Calculated properties

DFT-r2SCAN gives Mo6Co16Si7 (Fm-3m) a volume per atom of 12 Å³/atom.
DFT-PBE gives K2RuN2 (I4/mmm, No. 139) a ρ_calc of 3.12 g cm⁻³, a ΔE vs. competing phases of 562 meV per atom, an E_coh of 3.32 eV per atom and a N(EF) of 0.90 per eV per atom.
DFT-r2SCAN gives Ba2EuMoO6 (Fm-3m, No. 225) a ρ_calc of 6.65 g cm⁻³, a ΔE vs. competing phases of 7 meV per atom, an E_coh of 5.81 eV per atom and a N(EF) of 0.35 per eV per atom.
r2SCAN+rVV10 predicts that TcN2Cl4 (I4/m, No. 87) has a magnetic moment of 0.0 Bohr magnetons per atom.
r2SCAN+U gives VBrF (I4_1md, No. 109) a magnetic moment of 0.0 Bohr magnetons per atom.
HSEsol predicts that NaMg2AlTe4 (I-4, No. 82) has a calculated band gap of 2.7 eV.
DFT-r2SCAN predicts that Eu3(PO4)2 (P-3, No. 147) has a ρ_calc of 4.95 g cm⁻³ and an E_coh of 5.73 eV per atom.
DFT-PBE predicts that VO(SO4) (P4/n, No. 85) has a ρ_calc of 2.74 g cm⁻³, a ΔE vs. competing phases of 29 meV per atom and an E_coh of 5.13 eV per atom. In the lab, VO(SO4) (α, P4/n) shows a density of 3.36 g/cm³ (powder, X-ray density).
DFT-r2SCAN predicts that Ta4B15 (P-6m2, No. 187) has an E_form of -0.4 eV per atom.
r2SCAN+rVV10 predicts that Rb6C36ClF5 (Pm) (no spin) has a volume per atom of 13 Å³/atom.
DFT-PBE predicts that Ta3Ni4Si4 (Immm, No. 71) has a calculated band gap of 0.0 eV.
r2SCAN+rVV10 gives Y2Te3 (Pnma, No. 62) a volume per atom of 32 Å³/atom.
DFT-HSE06 gives Rb2KP (P63/mmc) a calculated band gap of 0.6 eV.
r2SCAN+U predicts that CrP2O6 (C2/m) has a magnetic moment of 0.0 Bohr magnetons per atom.
DFT-r2SCAN gives LiMnN2 (Pna21) an E_form of -0.4 eV per atom.
r2SCAN+rVV10 predicts that RbNaMn2P2 (P4mm, No. 99) has a largest local moment of 3.78 Bohr magnetons, a saturation magnetisation μ_0M_s of 0.00 T and an energy change from FM to the most stable non-FM ordering of -507 meV per magnetic atom.
DFT-r2SCAN predicts that AgSn (P6_3/mmc, No. 194) has a ρ_calc of 8.14 g cm⁻³, an E_coh of 2.97 eV per atom and a N(EF) of 0.36 per eV per atom.
r2SCAN+U+rVV10 gives Mn4NCl5 (R3, No. 146) an E_form of -1.3 eV per atom.
DFT-r2SCAN predicts that OsO2 (Pmn21) has a volume per atom of 10 Å³/atom. When OsO2 (P42/mnm) is measured, the volume is 10.75 Å³/atom (diffraction).
r2SCAN+U gives BaMgSi2O6 (P4/mmm, No. 123) a magnetic moment of 0.0 Bohr magnetons per atom.
DFT-PBE predicts that Ge(SeO3)2 (P21/c) has a ρ_calc of 4.05 g cm⁻³ and an E_coh of 4.11 eV per atom. Experimentally, Ge(SeO3)2 (P21/c) has a density of 4.336 g/cm³ (α, monoclinic, single crystal, X-ray density from lattice parameters).
r2SCAN+rVV10 predicts that SnGeTe2 (R3m, No. 160) has a volume per atom of 30 Å³/atom.
DFT-PBE predicts that MoAs2 (C2/m, No. 12) has a ρ_calc of 7.91 g cm⁻³, a ΔE vs. competing phases of -25 meV per atom, an E_coh of 4.33 eV per atom and a N(EF) of 0.37 per eV per atom.
DFT-HSE06 predicts that NiMnF6 (R-3) has an E_form of -2.5 eV per atom.